Simulation summary

compound & symmetry & system & experiment & method & remark & result \\
\hline
tetragonal Zn$_{5}$S$_{3}$F$_{4}$ & P$\bar{4}$m2 & - & - & r²SCAN+rVV10 & - & mean atomic volume 16.2 Å³ per atom \\
tetragonal KBa$_{2}$YC$_{4}$N$_{8}$ & P422 & - & - & an estimate of Ce³⁺'s light (PBEsol ΔSCF and a learned potential's force constants, scaled to measurement) & - & est. Ce(III) 5d-to-4f transition energy in emission 2.15 eV \\
monoclinic iron palladium (FePd) & C2/m & - & - & r²SCAN & - & elastic shear modulus 52 GPa; E-modulus 141 GPa \\
monoclinic V$_{6}$CN & C2 & - & - & r²SCAN & - & mean atomic volume 11.4 Å³ per atom \\
AuGaO2 & R-3m & - & - & HSE06 & - & total magnetic moment per atom 0.00 μB/atom \\
tetragonal Ru$_{2}$TiSc$_{2}$BaGe & P4/nmm & - & - & r²SCAN & - & specific surface energy of the easiest face in its most favourable termination 0.17 J m⁻²; work function ϕ of the energetically favoured termination of the easiest-to-form crystal face 2.31 eV \\
hexagonal Zn$_{3}$LaN$_{3}$ & P6$_{3}$/mmc & - & - & r²SCAN & - & total magnetic moment per atom 0.00 μB/atom \\
TaPd3Pt4 & I4/mmm & - & - & r²SCAN & - & crystallographic density D$_{x}$ 17.36 g/cm³; E$_{hull}$ (compound itself excluded from the hull) 3 meV per atom; E$_{coh}$ per atom 5.79 eV per atom; D(E$_{F}$) 0.61 per eV per atom \\
rhombohedral BTO(21$\bar{3}$1) surface & R3m & - & - & r²SCAN & - & surface energy γ 1.21 J m⁻² \\
orthorhombic Sr$_{2}$Si$_{5}$N$_{8}$ & Pmn2$_{1}$ & - & optical gap 4.4 eV (approximate, reflection spectrum) & HSE06 & - & calculated band-gap energy 4.47 eV \\
monoclinic BiTeSe & C2/m & - & - & r²SCAN+rVV10 & - & calculated band-gap energy 0.37 eV \\
Zn2SnSiN4 & Pc & - & - & r²SCAN+rVV10 & - & elastic shear modulus 92 GPa; E-modulus 236 GPa \\
Ag2CdSnSe4 & Pc & - & - & r²SCAN+rVV10 & - & total magnetic moment per atom 0.00 μB/atom \\
hexagonal Pt$_{3}$OsCo$_{4}$ & P$\bar{6}$m2 & - & - & r²SCAN & - & crystallographic density D$_{x}$ 15.88 g/cm³; E$_{hull}$ (compound itself excluded from the hull) 159 meV per atom; E$_{coh}$ per atom 5.47 eV per atom; D(E$_{F}$) 0.65 per eV per atom \\
monoclinic MgY$_{2}$GeO$_{6}$(11$\bar{2}$) surface & P2$_{1}$/c & - & - & r²SCAN & - & surface energy γ 1.46 J m⁻² \\
CaFeSiO5 & C2/c & - & - & r²SCAN & - & calculated band-gap energy 0.25 eV \\
cubic Al$_{2}$Hf(311) surface & Fd$\bar{3}$m & - & - & r²SCAN & - & electron work function 4.14 eV \\
monoclinic PtMgBi$_{2}$O$_{6}$ & P2$_{1}$/c & - & - & HSE06 & - & total magnetic moment per atom 0.00 μB/atom \\
BeMnHfO4 & Pnma & (100) surface & - & r²SCAN+U & - & valence band maximum below the vacuum level 4.54 eV \\
orthorhombic ReAuO$_{4}$ & Cmcm & - & - & r²SCAN & - & total magnetic moment per atom 0.00 μB/atom \\
Ta12N12H & P-6m2 & no spin & - & r²SCAN & - & formation energy from the elements -1.24 eV per atom \\
B2 NiHf & Pm$\bar{3}$m & - & - & r²SCAN & - & √⟨v_F²⟩ 5.29 10⁵ m/s; plasma frequency along the a axis 6.04 eV; plasma energy along the b direction 6.04 eV; plasma frequency along the c axis 6.04 eV \\
monoclinic BeAs$_{2}$O$_{6}$ & C2/c & - & - & r²SCAN+rVV10, without spin-orbit coupling, over all directions & - & CBM effective mass 0.57 m₀ \\
monoclinic MnBa$_{2}$O$_{3}$(10$\bar{1}$) surface & C2/c & - & - & PET-MAD, on structures that it relaxed and DFT didn't & on (10−1), next to Mn & dissociation barrier of adsorbed H$_{2}$ (MLIP, on MLIP-relaxed structures) 0.12 eV; E$_{TS}$ for H$_{2}$ dissociation (relaxed and evaluated with an ML potential) -0.52 eV \\
La2PbBi & Cmcm & - & - & r²SCAN+rVV10 & - & formation energy from the elements -1.04 eV per atom \\
BeGa23Nb5PO48 & Cm & - & - & HSE06 & - & calculated band-gap energy 1.18 eV \\
monoclinic VAlLi$_{3}$S$_{4}$ & P2$_{1}$/m & - & - & r²SCAN+rVV10 & - & mean atomic volume 17.4 Å³ per atom \\
rhombohedral P$_{2}$Te$_{3}$O$_{14}$ & R$\bar{3}$m & - & - & r²SCAN+D4 & - & elastic shear modulus 39 GPa; E-modulus 92 GPa \\
ZrNTe & R-3m & - & - & r²SCAN & - & formation energy from the elements -1.32 eV per atom \\
GaCrO3 & R32 & - & - & r²SCAN+U & - & elastic shear modulus 116 GPa; E-modulus 299 GPa \\
monoclinic ordered Ga$_{0.75}$Al$_{1.25}$O$_{3}$ & C2/m & - & - & r²SCAN & - & bulk modulus K 207 GPa \\
orthorhombic ThAl$_{2}$La$_{6}$SrN$_{6}$ & Amm2 & - & - & r²SCAN & - & E$_{hull}$ (compound itself excluded from the hull) 75 meV per atom; D(E$_{F}$) 0.35 per eV per atom \\